Formula  Space group  System  experimental value  Functional  Mean atomic volume [Å³/atom]
Zn2SnO4  Imma  -  -  N12  11.6
magnesium oxide  P4₂/mnm, No. 136  -  MgO (Fm-3m): volume = 9.35 Å³/atom (300 K, diffraction)  PET-OMat-S (machine-learned potential)  12.8
stannite Cu₂HgSnSe₄  I-42m, No. 121  -  volume = 24.25 Å³/atom (diffraction)  HISS  24.5
10H-silicon carbide  P3m1, No. 156  +0.5% equibiaxial strain in (10-10)  unstrained SiC (P3m1): volume = 10.34 Å³/atom (diffraction)  GGA-PBEsol  10.4